First-principles data

ordered CsCdBr<sub>1.5</sub>Cl<sub>1.5</sub> [R-3m], 1:1 superlattice by DFT (PBEsol) -> elastic-constant Debye temperature T<sub>D</sub> 192.5 K
In2AlBN4 [P3m1], 1 + 1 superlattice by HSE06@PBE -> calculated band gap E<sub>g</sub> 1.65 eV
ordered Al<sub>0.5</sub>Ga<sub>0.5</sub>As<sub>0.5</sub>Sb<sub>0.5</sub> [Pm], 3:3 superlattice by AM05 (remark: doubtful: it includes the strain energy of another functional's geometry) -> formation energy per atom -0.20 eV per atom
CrPI, sheet, two layers, turned 180°, P over a hollow by DFT-LDA -> DOS near E<sub>F</sub> (about ±0.2 eV) 0.695 states/eV per atom, spin polarization ratio near the Fermi energy 68.49 %, largest local spin magnetic moment μ<sub>spin</sub> 2.091 μ_B, bilayer binding energy 0.523 J/m2
InSbSe<sub>2</sub>Te, nanosheet, parallel-stacked bilayer, Te on top of Se by HSE06 hybrid DFT -> calculated direct band gap 0.673 eV
tin disulfide, nanosheet, parallel-stacked bilayer, S on top of Sn by PBE+D3(BJ) -> lattice parameter along the a axis 3.664 angstrom, average nearest-neighbor distance 2.582 angstrom, thickness excluding van der Waals radii 8.909 angstrom, center-to-center interlayer distance 5.945 angstrom
WSSe, sheet, two layers, turned 180°, S over W by r2SCAN+rVV10 (remark: doubtful) -> E<sub>vac</sub> − E<sub>VBM</sub> 4.53 eV
ordered PbHf<sub>0.5</sub>Ti<sub>0.5</sub>N<sub>2</sub> [Pmc2<sub>1</sub>], 2:2 superlattice by DFT (PBEsol) -> calculated band gap E<sub>g</sub> 1.93 eV
molybdenum vanadium sulfide (MoVS<sub>4</sub>) [P-6m2] by DFT-LDA -> DOS near E<sub>F</sub> (about ±0.4 eV) 0.405 states/eV per atom, largest local spin magnetic moment μ<sub>spin</sub> 0.005 μ_B
Cr<sub>4</sub>CN<sub>3</sub> [Cmmm] by MACE-MPA-0 (machine-learned potential) (remark: not the ground state) -> highest phonon frequency at q = 0 for the cell used in the calculation 555.4 cm⁻¹
antifluorite Rb2Se [Fm-3m] by r2SCAN meta-GGA -> cell volume per atom 43.4 Å^3/atom; vs measured: volume = 42.97 Å³/atom (diffraction)
BiSbSe<sub>3</sub>, nanosheet by vdW-DF-C09 (remark: doubtful) -> conduction band minimum below the vacuum level 4.89 eV
tantalum disulfide, nanosheet, bilayer, one layer rotated by 180°, S directly above Ta by r2SCAN+rVV10 -> DOS near E<sub>F</sub> (about ±0.2 eV) 0.514 states/eV per atom
ordered Hf<sub>0.5</sub>Zr<sub>0.5</sub>H<sub>2</sub> [R-3m] by DFT (PBEsol) -> formation energy per atom -0.62 eV per atom
Cs2CdPbF6 [Fm-3m], 1 + 1 superlattice by DFT (PBE) -> hole effective mass m<sub>h</sub>* harmonically averaged over directions 0.858 m_e
Cr3Si-type Mo<sub>3</sub>Al by DFT (PBE) -> formation energy per atom -0.24 eV per atom